DFT results

Task: estimate the DFT-PBE result for a two-dimensional crystal of Mg2GeSe6S.
Answer: enthalpy of formation -0.5 eV per atom

Task: estimate the PET-OMAD-S (machine-learned potential) result for Cd8SSeTe6 (Pmm2) (-0.5% biaxial strain in the (100) plane).
Answer: strain energy 0.363 meV per atom and mean in-plane stress (negative in compression) -0.347 GPa

Task: estimate the DFT-PBEsol result for tetragonal silicon(IV) sulfide (-4.5% uniaxial strain along [100]) (remark: without LO-TO splitting).
Answer: highest optical phonon frequency at Γ 542 cm-1
Experimentally, unstrained SiS2 (bulk chain structure of edge-sharing tetrahedra, Ibam) has a highest zone-centre phonon of 630 cm⁻¹ (Raman).

Task: estimate the DFT-PBE result for Ta2LuYO8 (P2).
Answer: direction-averaged hole mass mh (harmonic mean) 3.040 m_0